Crystal, Space group, System, expt., Functional, Result
MoW3Sn4Ti6O32, P1, -, -, HSE06, computed energy band gap 3.0 eV
Nb6Sc5NiO24, P2/c, -, -, r2SCAN, formation energy per atom -3.1 eV atom⁻¹
tetragonal lithium metaborate, -, -, -, r2SCAN, EST (hole) 0.90 eV; depth of the in-gap state of the self-trapped hole 2.57 eV
LaTlS2, R-3m, (0001) surface, -, r2SCAN+rVV10, ionization potential 4.8 eV
vanadium dioxyfluoride (VO2F), P3121, -, -, HSE06, V/N 12 Å³/atom
ZnSrBaTeO6, F-43m, -, -, r2SCAN+rVV10, density ρ 6.61 g cm⁻³; energy above the lowest-energy combination of other phases 13 meV/atom; energy of cohesion 4.83 eV atom⁻¹
aluminum nitride (AlN), Fm-3m, -, -, r2SCAN+rVV10, electron density-of-states effective mass 0.88 m_e; valence-band DOS effective mass 3.10 m_e; closest approach in energy of the next band to the lowest conduction band in the vicinity of the CBM 0.34 eV; minimum directional electron effective mass 0.43 m_e; maximum directional electron effective mass 0.43 m_e; splitting between the spin-up and spin-down conduction band minima 0.00 eV
Ti2Ba25Cs2O28, P4mm, -, -, r2SCAN+rVV10, maximum magnetic moment on an individual atom 0.07 μ_B; spontaneous magnetization 0.00 T; Fermi-level spin polarization magnitude 22 %
Fe3MnAs4, Pm, -, -, r2SCAN, maximum magnetic moment on an individual atom 3.20 μ_B; spontaneous magnetization 0.10 T; Fermi-level spin polarization magnitude 75 %; energy of the lowest non-ferromagnetic order relative to the ferromagnetic state -74 meV per magnetic atom
gallium selenide (GaSe), P-6m2, -, band gap 2.0 eV (300 K), G0W0 with spin-orbit coupling, computed energy band gap 1.9 eV
Cd7S6Cl2, P-4m2, -, -, HSE06, computed lowest direct bandgap 2.38 eV
RaBa12O20, I4/mmm, -, -, r2SCAN, V/N 19 Å³/atom